First-principles data

| formula | symmetry | lab value | functional | V/N [Å³/atom] |
|---|---|---|---|---|
| ScIrSi | Pnma | - | r2SCAN | 15.9 |
| SrPtCuGa2 | P4/nmm, tetragonal | - | r2SCAN | 19.3 |
| Cs(BF4)2 | C2/m, monoclinic | - | r2SCAN | 16.4 |
| TaNiAl | Imma, orthorhombic | - | r2SCAN | 13.8 |
| potassium aurate | Cmcm, orthorhombic | KAuO2 (Pmmm): volume 15.75 Å³/atom (diffraction) | r2SCAN | 19.1 |
| CoNi2 | I41/amd | - | r2SCAN | 10.6 |
| TiV14W | Cmmm | - | r2SCAN | 13.7 |
| YGa2Bi | P4/mmm, tetragonal | - | r2SCAN | 23.1 |
| K2BaSrI6 | R3 | - | r²SCAN+rVV10 | 48.9 |
| Sc3Ru3As2P | P-62m, hexagonal | - | r2SCAN | 15.7 |
| Ba2IrTaO6 | Fm-3m, cubic | - | r2SCAN | 13.4 |
| Au2SbSe | R-3m, rhombohedral | - | r2SCAN | 21.7 |
| C15H15BrO3 | P21, monoclinic | - | r²SCAN+rVV10 | 9.9 |
| C7H6Cu2I2N2 | P21/c | - | r²SCAN+rVV10 | 13.1 |
| Ca2IrH5 | I4mm | - | r2SCAN | 11.8 |
| NbAuGa | P21/m, monoclinic | - | r2SCAN | 16.9 |
| HfZr3Ti | Cmcm | - | r2SCAN | 21.9 |
| Sr2Pt | P-62m, hexagonal | - | r2SCAN | 30.9 |
| Hf3IrAl3Ge2 | P-62m, hexagonal | - | r2SCAN | 17.0 |
| Ru2ZnSi | Fm-3m, cubic | - | r2SCAN | 12.7 |
| Rb2TlCu2Cl6 | P-1 | - | r²SCAN+U+rVV10 | 27.8 |
| triclinic rubidium dichromate | - | Rb2Cr2O7 (C2/c): volume 17.69 Å³/atom (diffraction) | r2SCAN | 17.9 |
| Ti6NiGe2 | P-62m, hexagonal | - | r2SCAN | 15.8 |
| Ba3SrPt3 | R-3 | - | r2SCAN | 34.1 |